When Mo (Im-3m) is measured, the volume is 15.59 Å³/atom (diffraction). MEAM (force field) gives Mo a V/N of 15.6 Å³/atom.

DFT-PBEsol gives WGeSi (Cm) a formation energy per atom of -0.22 eV/atom.

DFT-HSE06 gives AlIn2Ga3As6 (Cm, No. 8) (remark: doubtful: it includes the strain energy of another functional's geometry) a ΔH_mix relative to InGaAs2 (Cm) and AlGaAs2 (Cm) of 8.426 meV/atom.

DFT (LDA) predicts that IrPtGe2 (Pmc2_1, No. 26) has a mean density of states in a window of roughly ±0.2 eV centred on EF of 0.168 states/eV per atom.